{"compound": "I-copper tungsten sulfide", "observed": "band gap = 2.1 eV (powder, diffuse reflectance)", "method": "hybrid DFT (HSE06)", "calculated min. direct gap [eV]": 2.81, "calculated band gap with SOC [eV]": 2.45}
{"compound": "Al2Co2S5", "space_group": "P-3m1, No. 164", "method": "r2SCAN+rVV10", "calculated min. direct gap [eV]": 0.82}
{"compound": "BiV2O6", "space_group": "P21/m", "method": "DFT (r2SCAN)", "calculated min. direct gap [eV]": 0.43, "calculated band gap with SOC [eV]": 0.34}
{"compound": "P2Se6Ti", "space_group": "Fdd2, No. 43", "method": "r2SCANh", "calculated min. direct gap [eV]": 1.99, "calculated band gap with SOC [eV]": 1.93, "calculated density [g/cm3]": 3.62, "E_compound − E_competing phases [meV/atom]": -46}
{"compound": "Ba3SrCa4Re8O24", "space_group": "Pm", "method": "hybrid DFT (HSE06)", "calculated min. direct gap [eV]": 1.49, "calculated density [g/cm3]": 5.92, "E_compound − E_competing phases [meV/atom]": 169}
{"compound": "Cu3TaO4", "space_group": "I-4", "method": "DFT (r2SCAN)", "calculated min. direct gap [eV]": 0.70}
{"compound": "VPS3 (vanadium phosphorus trisulfide)", "space_group": "R-3, No. 148", "method": "hybrid DFT (HSE06)", "calculated min. direct gap [eV]": 3.18}
{"compound": "Fe2Se3 (ferric selenide)", "space_group": "Pmmn, No. 59", "method": "hybrid DFT (HSE06)", "calculated min. direct gap [eV]": 1.87}
{"compound": "Ga3MoO6", "space_group": "Ia-3", "method": "hybrid DFT (HSE06)", "calculated min. direct gap [eV]": 2.22}
{"compound": "AcBi2KNa2Se6", "space_group": "C2/m, No. 12", "method": "hybrid DFT (HSE06)", "calculated min. direct gap [eV]": 2.84}
{"compound": "AgCaF5Sr", "space_group": "P4/mmm, No. 123", "method": "DFT (r2SCAN)", "calculated min. direct gap [eV]": 2.19}
{"compound": "GeO5SiZn", "space_group": "P1, No. 1", "method": "DFT (r2SCAN)", "calculated min. direct gap [eV]": 2.75}